Computed values

DFT (LDA) gives GaBAsSb (R3m, #160) (remark: without LO-TO splitting) a maximum zone-center phonon frequency (no LO-TO splitting) of 726 cm-1.
SCAN predicts that SiGe (Pmma) (remark: without LO-TO splitting) has a maximum zone-center phonon frequency (no LO-TO splitting) of 493 cm-1. Experimentally, Si0.5Ge0.5 (diamond-type random alloy, Fd-3m) has a highest zone-centre phonon of 490 cm⁻¹ (film, 300 K, Raman scattering).
MACE-MPA-0 (machine-learned potential) gives Mg2Cu3O5 (Imm2, #44) (remark: without LO-TO splitting) a maximum zone-center phonon frequency (no LO-TO splitting) of 513 cm-1.
PET-OMat-S+D3(BJ) (machine-learned potential) gives In3GaSe3S (P3m1) (+1.2% biaxial strain in the (0001) plane) (remark: without LO-TO splitting) a maximum zone-center phonon frequency (no LO-TO splitting) of 269 cm-1.
DFT (LDA) gives ZnSiN2 (P-6m2) (remark: without LO-TO splitting) a maximum zone-center phonon frequency (no LO-TO splitting) of 743 cm-1.
AM05 predicts that WMo (Cmmm) (+1.6% uniaxial strain along [001], other dimensions held) (remark: without LO-TO splitting) has a maximum zone-center phonon frequency (no LO-TO splitting) of 243 cm-1.
DFT (PBE) gives La2YLuO6 (P3m1) (remark: without LO-TO splitting) a maximum zone-center phonon frequency (no LO-TO splitting) of 550 cm-1.
DFT (PBE) gives CdO (F-43m) (remark: without LO-TO splitting) a maximum zone-center phonon frequency (no LO-TO splitting) of 312 cm-1. As measured, CdO (rocksalt, Fm-3m) has a highest zone-centre phonon of 262 cm⁻¹ (infrared measurements).
DFT (PBEsol) predicts that alpha-GeTe ((0001)-plane biaxial strain: -0.8%) (remark: without LO-TO splitting) has a maximum zone-center phonon frequency (no LO-TO splitting) of 128 cm-1. In the lab, unstrained GeTe (rhombohedral, R3m) shows a highest zone-centre phonon of 140 cm⁻¹ (A1 mode, Raman).
PET-OMat-S (machine-learned potential) gives MnPdNi6 (P4/mmm) (remark: without LO-TO splitting) a maximum zone-center phonon frequency (no LO-TO splitting) of 272 cm-1.
PET-OMat-S (machine-learned potential) gives zinc-blende GaN ((110)-plane biaxial strain: -2.4%) (remark: without LO-TO splitting) a maximum zone-center phonon frequency (no LO-TO splitting) of 551 cm-1. As measured, unstrained GaN (F-43m) has a highest zone-centre phonon of 552 cm⁻¹.
DFT (PBE) predicts that Al3PAsSb (Imm2, #44) (remark: without LO-TO splitting) has a maximum zone-center phonon frequency (no LO-TO splitting) of 393 cm-1.